First-principles data

GFN1-xTB (tight binding) run on Ga5AlAs5Bi (space group P3m1) finished: shear modulus (VRH average) = 24.26 GPa, Young's modulus (Voigt–Reuss–Hill average) = 62.90 GPa, C11 = 86.89 GPa, C12 = 37.03 GPa, C13 = 27.12 GPa, C33 = 107.4 GPa
MACE-MPA-0 (machine-learned potential) run on zinc-blende GaN (space group F-43m) finished: shear modulus (VRH average) = 97.85 GPa, Young's modulus (Voigt–Reuss–Hill average) = 242.0 GPa, C11 = 222.1 GPa, C12 = 118.5 GPa, C44 = 149.6 GPa [observed: C11 = 285 GPa (4.7 K, picosecond acoustics); GaN (F-43m): Young's modulus = 293 GPa (film, Berkovich nanoindentation), C12 = 149 GPa (film, 515 nm, 295 K, surface Brillouin scattering), C44 = 157.7 GPa (film, 515 nm, 295 K, surface Brillouin scattering); GaN (P63mc): shear modulus = 118 GPa]
PET-OMat-S (machine-learned potential) run on Hf2WTaO8 (space group Cmmm) finished: shear modulus (VRH average) = 87.82 GPa, Young's modulus (Voigt–Reuss–Hill average) = 231.6 GPa, ν (Hill average) = 0.319, longitudinal sound velocity v_l (polycrystalline) = 5.963 km s⁻¹, aggregate shear-wave velocity V_S = 3.076 km s⁻¹, Debye temperature from elastic wave velocities = 439.9 K
AM05 run on Ge (space group P43212) finished: shear modulus (VRH average) = 45.95 GPa, Young's modulus (Voigt–Reuss–Hill average) = 108.7 GPa, relative energy ΔE vs. the lonsdaleite-type polymorph = 95.25 meV atom⁻¹, ν (Hill average) = 0.183, empirically predicted hardness H_V = 6.939 GPa [observed: Ge (Fd-3m): shear modulus = 52 GPa (300 K), Poisson's ratio = 0.27 (298 K); Ge (diamond, Fd-3m): Young's modulus = 136 GPa (isotropic polycrystal average), Vickers hardness = 780 kgf/mm²]